Simulation summary

DFT (PBE) predicts that Au2In3Sb [R3m] (+2% biaxial strain in the (0001) plane) has an average volume per atom of 25.9 Å³/atom.
PBEsol+D3 gives CaAl2Si2 [P-3m1] an average volume per atom of 20.3 Å³/atom. As measured, it has a volume of 21.11 Å³/atom (diffraction).
DFT (PBEsol) gives CuAlZr2O6 [Pmm2, No. 25] (at a pressure of 5 GPa) an average volume per atom of 11.9 Å³/atom.
DFT (PBE) predicts that Y3AlO6 [Cm] (at 4 GPa) has an average volume per atom of 13.8 Å³/atom.